Computed values

Hf2SnGeO8 (Cmmm), -0.75% (010) biaxial strain by DFT-PBEsol → harmonic average of the effective mass of holes over crystal directions 1.716 mₑ, E_strain 2.784 meV atom⁻¹, ⟨σ_∥⟩ (tension positive) -4.779 GPa
Pb2SnTiO6 (P4mm) by SevenNet-l3i5 (machine-learned potential) → E_f -1.8 eV/atom
Y3Sc2In3N8 (Pm), +1.5% axial strain in the [010] direction by DFT-PBE → first-shell Sc bond distance (max.) 2.206 Å, ⟨ε_⊥⟩ -0.839 %
RbInZr2O6 (I-42m), at 2 GPa by DFT-PBE → unit-cell parameter a 5.714 Å, c lattice constant 8.304 Å, ρ_calc 5.864 g/cc, average nearest-neighbor distance ⟨d_NN⟩ 2.192 Å, min. Rb–1NN distance 2.837 Å, first-shell Rb bond distance (max.) 3.123 Å
CoSb2 (Pa-3) by DFT-PBEsol → min. optical phonon freq. at Γ (imag. as negative) 45.17 1/cm
Cs2S (P42/mnm) by r2SCAN+D3(BJ) (remark: doubtful) → harmonic average of the effective mass of holes over crystal directions 1.637 mₑ
Mg6ZnO7 (R-3m) by DFT-r2SCAN → unit-cell parameter a 2.981 Å, c lattice constant 51.06 Å, ρ_calc 4.098 g/cc, average nearest-neighbor distance ⟨d_NN⟩ 2.103 Å, min. Zn–1NN distance 2.132 Å, first-shell Zn bond distance (max.) 2.132 Å
PbCdTe2 (C2/m), -1% (001) biaxial strain by DFT-PBE → first-shell Cd bond distance (max.) 3.157 Å, strain perpendicular to the (001) plane 0.921 %
YScInN3 (C2/m), C2/m configuration, 71% heteroatomic pairs by DFT-PBEsol → volume per atom 13 Å³/atom
Tl5GaBi6 (I4/mmm) by DFT-PBEsol → ρ_calc 11.19 g/cc, average nearest-neighbor distance ⟨d_NN⟩ 3.312 Å, unit-cell parameter a 5.855 Å, c lattice constant 20.31 Å, Ga-site bond length averaged over the 10 nearest neighbours 3.339 Å
Zn2HfSnO6 (R3), -1% (0001) biaxial strain by DFT-PBE → volume per atom 12 Å³/atom
CaIrO3 (Cmcm) by DFT-PBE → net magnetization 0.2 μ_B/atom; vs experiment: saturation moment per atom 0.008 μB (polycrystal, 5 K, SQUID magnetometry)
rock-salt GaN (Fm-3m) by PBE0 → calculated direct band gap 4.751 eV; vs experiment: GaN (2H, P63mc): band gap 3.4 eV
Ni2GeSi (Pmc21) by DFT-r2SCAN → density of states N(E) averaged over approximately E_F ± 0.2 eV 0.266 states/eV per atom
WSSe (P-6m2), P-6m2 order with 35% unlike pairs by GFN1-xTB (tight binding) → volume per atom 18 Å³/atom
Ni2AuAg (Pmm2), -3% strain along [100], no Poisson relaxation by MACE-MPA-0 (machine-learned potential) → E_strain 9.798 meV atom⁻¹, σ (uniaxial, tension positive) -7.682 GPa